DFT results

ScHf2N3 in P-3m1, (10-12) surface by r2SCAN -> energy of hydrogen adsorption with the regularized-restored SCAN (r²SCAN) functional -0.654 eV
In$_2$PdCa(010) in Cmcm, orthorhombic by r2SCAN (remark: on (010), nearest to In) -> E$_{ads}$(dissociated H$_2$, adjacent fragments, r2SCAN) -0.19 eV
Cd$_4$HgTe$_5$ in I-4, tetragonal by HSE06 -> calculated E$_{gap}$ 1.23 eV [measured: Cd4HgTe5 (alloy, F-43m): band gap = 1.05 eV (300 K, optical transmission)]
Cd$_3$Se$_2$S in Cc, monoclinic by r2SCAN -> volume per atom 27.6 Å³/atom
Sr$_6$YAlB$_6$O$_{18}$ in R-3, rhombohedral by DD-r2SCANH with spin-orbit coupling -> energy by which the lowest direct gap exceeds the band gap with the DD-r2SCANH functional 0.02 eV
Mg$_2$SrP$_2$ in P-3m1, trigonal, H$_{\mathrm{i}}$ defect by r2SCAN, against HSE06's band edges -> defect donor level below the conduction band edge 0.92 eV, min(E$_T$ − E$_V$, E$_C$ − E$_T$) for the deepest defect level 0.92 eV, acceptor ionization energy ΔE$_A$ from the valence band edge 1.19 eV, formation energy of interstitial H⁺ with the Fermi level at the valence band maximum 0.47 eV
GaAlAsP in R3m, Au on Al's site by the study of a defect (r2SCAN, against HSE06's band edges) -> defect formation energy (DFE) with E$_F$ at the center of the band gap, under defect-favoring growth conditions 1.53 eV
Mo3Zn2N in P4132, (310) surface by r2SCAN+rVV10 -> E$_{vac}$ − E$_F$ 4.54 eV